First-principles data

With r2SCAN, we obtain for hexagonal NiY$_3$BS$_7$ in P6$_3$ (remark: without LO-TO splitting) a highest phonon wavenumber at q = 0 (without LO–TO splitting) of 628 cm-1.
Calculations on monoclinic magnesium metasilicate in C2/m with r2SCAN (remark: without LO-TO splitting) yield a highest phonon wavenumber at q = 0 (without LO–TO splitting) of 1049 cm-1. Experiment gives MgSiO3 (R-3) a highest zone-centre phonon of 802 cm⁻¹ (powder, 293 K, Raman spectroscopy).